Calculated properties

crystal, space group, system, functional, remark, result, experiment
PtNiGe2, P21/m, "(010)-oriented surface, 7.2 Å thick film", DFT (PBEsol), -, DOS within ~0.2 eV of E_F 0.500 states/eV per atom, -
wurtzite MgTe, -, "(10-10)-oriented surface, 15.8 Å thick film", MACE-MPA-0 (machine-learned potential), -, surface energy γ 0.3 J m-2, -
HfTaRu2O8, C2/m, -, DFT (r2SCAN), -, mass density 8.351 g/cm3; average nearest-neighbour interatomic distance 2.004 angstrom; a 9.307 angstrom; lattice parameter b 6.340 angstrom; unit-cell edge length c 4.648 angstrom; angle β between the conventional lattice vectors a and c 90.20 deg, -
La3In, Fm-3m, -, PET-MAD-S 1.6 (machine-learned potential), -, volume 32 Å³ per atom, La3In (Pm-3m): volume 32.88 Å³/atom (diffraction)
TiVS4, P2/m, -, PBE+D3(BJ), doubtful, DOS spin polarization near E_F 25.53 %; maximum local spin moment 0.426 μB, -
Zr4CN3, Pm-3m, -, MACE-MPA-0 (machine-learned potential), -, Voigt–Reuss–Hill shear modulus 156.9 GPa; Hill-averaged Young's modulus 388.2 GPa; alloy formation enthalpy from the Fm-3m parent compounds ZrN and ZrC -54.84 meV per atom, -
ordered BiSb3Se0.5S2.5Te3, Pm, -, PBE+D3(BJ), -, mass density 6.368 g/cm3; average nearest-neighbour interatomic distance 2.872 angstrom; a 7.133 angstrom; lattice parameter b 4.114 angstrom; unit-cell edge length c 19.29 angstrom; angle β between the conventional lattice vectors a and c 97.10 deg, -
ordered In1.5Al0.5O3, R3, "neutral antisite In on the Al sublattice (In_Al), 40-atom simulation cell, with respect to the elemental phases", PET-OMat-S (machine-learned potential), -, energy of formation 3.7 eV, -
CrOCl, Pmmn, "free-standing 2D crystal, 2L", PBEsol+U, -, maximum local spin moment 3.010 μB, -
pyrite-type OsS2, -, "(001)-oriented surface, 11.3 Å thick film", PW91, doubtful: it includes the strain energy of another functional's geometry, surface energy γ 1.3 J m-2, -
ZrSnS4, P2/m, "free-standing 2D crystal, number of layers: 1", PBE+D3(BJ), -, conduction band minimum below the vacuum level 6.2 eV, -
Ge3C, P3m1, "(11-20) surface, 3.6 Å film", revPBE+D3(BJ), -, E_vac − E_F 4.4 eV, -